Simulation summary

Crystal; Symmetry; System; lab value; Method; Remark; Result
GeSi2N4; No. 9; +1.6% uniaxial strain parallel to [100]; -; GFN1-xTB (tight binding); -; theoretical E_gap 3.50 eV
W4N3; I4/mmm; -; -; PBEsol; -; volume 10.9 Å³/atom
Al3N2P; No. 156; in the unit cell of Ga3N2P; -; PBEsol; -; "electronic DOS in a window of about ±0.2 eV centered on the Fermi energy 0.106 states/eV per atom; intraband plasma energy for polarisation parallel to the basal plane 2.266 eV; direction-averaged resistivity scaling figure of merit (ρ_0λ) 54.00 10⁻¹⁶ Ω m²; basal-plane resistivity scaling figure of merit (ρ_0λ) 45.29 10⁻¹⁶ Ω m²"
stishovite (SiO2); -; -; bulk modulus = 316.1 GPa (single crystal, Hill average of measured single-crystal constants); PET-OMAD-S (machine-learned potential); -; incompressibility 281 GPa
ZrGeSi4N8; R3m; -; -; GFN1-xTB (tight binding); -; "hole conductivity effective mass (directional harmonic mean) 1.034 m₀; G_Hill 135.9 GPa; Young's modulus (Voigt–Reuss–Hill average) 335.4 GPa; elastic stiffness constant C11 397.5 GPa; elastic stiffness constant C12 97.69 GPa"
NiAgRu2; No. 99; -; -; PBE; -; "basal-plane resistivity scaling figure of merit (ρ_0λ) 5.505 10⁻¹⁶ Ω m²; out-of-plane (c-axis) ρλ product 12.67 10⁻¹⁶ Ω m²"
Y2ZrO5; No. 15; +1.5% isotropic strain within the (001) plane; -; PBEsol; -; theoretical E_gap 4.21 eV
Co2Ni2AlSi7; Fmm2; -; -; PET-OMat-S (machine-learned potential); -; formation energy per atom -0.45 eV per atom
TiNbAl6; No. 123; -; -; PET-MAD-S 1.6 (machine-learned potential); -; "elastic stiffness constant C44 101.4 GPa; isotropic Poisson ratio (VRH) 0.171; longitudinal sound speed in the polycrystalline material 7.639 km/s; polycrystalline transverse sound velocity 4.814 km/s; θ_D from elastic constants 630.0 K"
Ni4SiGe3; No. 6; -1% uniaxial strain parallel to [010]; -; PBEsol; -; "electronic DOS in a window of about ±0.2 eV centered on the Fermi energy 0.271 states/eV per atom; E(ε) − E(0) 0.504 meV per atom; axial stress under uniaxial loading (tensile positive) -1.234 GPa"
Pb2GeSe3; No. 156; P3m1 site ordering, fraction of unlike pairs = 33%; -; HSEsol; doubtful: the cells may differ in a second way, such as a distortion that only some of them made, so their differences needn't come from the stated change; theoretical E_gap 0.40 eV
SnPtSe4; -; 2D form, uniaxial strain ε_yy = +2.4%, y in-plane and ⊥ shortest lattice vector; -; PBE0@PBE; -; CBM depth below vacuum 4.32 eV
ZnGa2S4; No. 40; -; -; PBE; -; theoretical E_gap 1.40 eV
MgI2; R-3m; +3% biaxial strain in the (0001) plane; -; HSEsol; -; theoretical direct band gap 4.223 eV
LiInSe2; No. 115; -; -; optB88-vdW; -; CBM effective mass 0.15 m₀
AuCuSc2O4; No. 187; at p = 9 GPa; -; r2SCAN; -; volume 12.6 Å³/atom